DFT results

| Crystal | Space group | System | Functional | Remark | Volume [Å³ per atom] | experiment |
|---|---|---|---|---|---|---|
| ZrVCu$_{2}$Ge$_{4}$ | P4mm | - | r2SCAN | - | 15 | - |
| RuCu3Ga5 | I-4m2 | - | rMS-RPBEl | - | 16 | - |
| Cd$_{3}$Zn$_{5}$S$_{6}$Te$_{2}$ | P3m1 | -0.8% biaxial strain parallel to (0001) | PBEsol | - | 23 | - |
| SnSe | P6$_{3}$/mmc | - | rev-vdW-DF2 | - | 28 | SnSe (Fm-3m): volume = 27.27 Å³/atom (diffraction) |
| Nb$_{2}$SB | P6$_{3}$/mmc | - | PBEsol | - | 14 | - |
| Ga$_{6}$AlN$_{3}$As$_{4}$ | Imm2 | - | r2SCAN | - | 17 | - |
| bcc Sn | Im-3m | - | PBEsol | - | 26 | Sn (I41/amd): volume = 27.05 Å³/atom (diffraction) |
| La$_{4}$SeS$_{3}$O$_{4}$ | Cm | - | PET-MAD-S 1.6 (machine-learned potential) | - | 20 | - |
| FeCoC | P2/m | parallel spin configuration | PBEsol | - | 9 | - |
| Ni$_{2}$PdIn$_{2}$ | P3m1 | - | r2SCAN-L | - | 17 | - |
| EuI$_{3}$O$_{9}$ | P2$_{1}$/c | - | HSE06 | - | 16 | - |
| Pd3S | Cmcm | - | r2SCAN | - | 16 | - |
| U-Pd-Ga compound UPd₂Ga₃ | P6/mmm, #191 | - | PBEsol | not the ground state | 17 | - |
| Zr2CrWTa4C8 | P-1 | - | PBEsol | - | 11 | - |
| GaAl$_{2}$N$_{2}$As | P3m1 | +0.75% biaxial strain parallel to (10$\bar{1}$0) | N12 | - | 14 | - |
| TiPt2SSe5 | P3m1 | - | rev-vdW-DF2 | - | 21 | - |